DFT results

Compound; Space group; System; Theory; Remark; Result; measured
BaZrN2; P4/nmm; -; HSE06 hybrid DFT; -; calculated minimum direct band gap 2.07 eV; smallest direct gap 1.99 eV (298 K, diffuse reflectance)
rock-salt PbPo(331) slab; -; -; r2SCAN+rVV10; -; surface energy per unit area 0.45 J/m^2; -
orthorhombic FeYO3; Pnma; -; HSE06 fit to orders, Monte Carlo; classical, and 682 K with the quantum factor; antiferromagnetic ordering temperature T_N by HSE06 total-energy mapping 487 K; Néel temperature 650 K (orthorhombic perovskite, polycrystal, neutron diffraction)
CrMnSi2; P21; (10-2) surface; r2SCAN meta-GGA; -; surface energy per unit area 1.98 J/m^2; -
CaSb2F8; C2; -; diffusion Monte Carlo on cohesion (with LDA's fixed nodes); -; DMC atomization energy per atom 4.19 eV/atom; -
ordered Sr0.75Ca0.25S; Cmmm; -; AFQMC on cohesion (with the RPA's size correction); -; "E_coh (AFQMC) 4.83 eV/atom; relative correlation contribution to the cohesive energy 27 %"; -
Ga3Ta5; I4/mcm; -; r2SCAN meta-GGA; -; formation energy -0.33 eV/atom; formation enthalpy -226.4 kJ/mol (powder, direct synthesis calorimetry at 1373 K)
TaFeTe3; P2_1/m; -; r2SCAN+rVV10; -; bulk modulus K 29 GPa; -
PaO2; Fm-3m; -; r2SCAN meta-GGA; -; bulk modulus K 220 GPa; -
BaSr7MnTi7O24; R3m; (10-11) surface; r2SCAN meta-GGA; -; surface energy per unit area 1.27 J/m^2; -
K3As; P6_3/mmc; -; HSE06 hybrid DFT; -; calculated electronic band gap 0.74 eV; -
blossite (V2Cu2O7); -; transition: Néel; r2SCAN fit to orders; -; "T_N^MF (total-energy mapping) 48 K; Weiss temperature θ from a fit to spin-configuration energies -39 K; magnon bandwidth from energy mapping 28 meV; magnon speed from a fit to the energies of magnetic configurations 10.6 km s⁻¹"; -
CrFeTeO6; P4_2nm; -; r2SCAN meta-GGA; -; "ρ 5.79 g/cc; energy relative to competing phases 0 meV/atom; cohesive energy 4.70 eV/atom"; -
MnTi3; Fm-3m; double counting: fixed, bands: pbesol, kelvin: 600; PBEsol+DMFT at 600 K with a fixed double counting, paramagnetic; -; "Eg (DMFT, paramagnetic) 0.0 eV; m*/m_DFT from DMFT 1.50; γ_DMFT per f.u. 31.6 mJ/(mol K²); long-time μ_loc (DMFT) 0.97 μB; largest DMFT instantaneous local moment m_inst along the spin quantisation axis 2.38 μB"; -
Sr3OTe2; C2/c; -; r2SCAN meta-GGA; -; bulk modulus K 37 GPa; -
Mg3Rb2H8; R-3m; -; r2SCAN meta-GGA; -; V/N 15.7 Å³/atom; -
FeNb4P; P4/mcc; -; r2SCAN meta-GGA; -; "modulus of rigidity (G) 93 GPa; modulus of elasticity in tension 240 GPa"; -
Bi5InHg2(11-1) slab; Cm; -; r2SCAN+rVV10; perhaps lowered by a distortion; surface energy per unit area 0.43 J/m^2; -
Nb2Se2S; P2_1/m; -; r2SCAN meta-GGA; -; bulk modulus K 67 GPa; -
Bi2NiO6; P42/mnm; double counting: following, bands: r2scan, kelvin: 600; r2SCAN+DMFT at 600 K, paramagnetic; -; "Eg (DMFT, paramagnetic) 0.0 eV; largest long-time local moment (z component, paramagnetic DMFT) 1.80 μB; largest DMFT instantaneous local moment m_inst along the spin quantisation axis 1.86 μB"; -
LiCu2AsS4; I-42m; -; r2SCAN meta-GGA; -; "ρ 3.72 g/cc; energy relative to competing phases 12 meV/atom; cohesive energy 3.52 eV/atom"; -
CoMnAs; Pnma; -; r2SCAN meta-GGA; -; "maximum atomic magnetic moment μ_max 3.69 μB; Js 0.90 T; abs(P(EF)) 7 %; energy of the lowest non-ferromagnetic order relative to the ferromagnetic state 31 meV per magnetic atom"; -
LiBrO4; I-4; -; HSE06 hybrid DFT; -; "calculated minimum direct band gap 6.34 eV; calculated band-gap energy (incl. SOC) 6.02 eV"; -
Hf3SiO8; C2; -; r2SCAN meta-GGA; -; magnetic moment per atom 0.00 μB/atom; -
Pt4Ir2Si5; P2_1/m; -; r2SCAN meta-GGA; -; formation energy -0.69 eV/atom; -
ZnNd4S3; I4/mmm; -; r2SCAN meta-GGA; -; "ρ 6.20 g/cc; energy relative to competing phases -2 meV/atom; DOS(EF) 0.34 per eV per atom"; -
MnBa2Te3; Pnma; -; r2SCAN meta-GGA; -; bulk modulus K 31 GPa; -
V6C5; P3112; -; r2SCAN meta-GGA; -; magnetic moment per atom 0.00 μB/atom; -
TiLa2N3; C2/c; -; r2SCAN meta-GGA; -; "ρ 6.34 g/cc; energy relative to competing phases 23 meV/atom; cohesive energy 6.13 eV/atom; DOS(EF) 0.36 per eV per atom"; -
AlMoFe2; Fm-3m; -; r2SCAN meta-GGA; -; "maximum atomic magnetic moment μ_max 2.23 μB; Js 0.00 T; abs(P(EF)) 0.00 %; energy of the lowest non-ferromagnetic order relative to the ferromagnetic state -260 meV per magnetic atom"; -
CoIn2O4; Fd-3m; -; r2SCAN+U; -; "maximum atomic magnetic moment μ_max 2.57 μB; Js 0.00 T; energy of the lowest non-ferromagnetic order relative to the ferromagnetic state -5 meV per magnetic atom"; -
K3AuGe4; Pmmn; -; r2SCAN meta-GGA; -; formation energy -0.32 eV/atom; -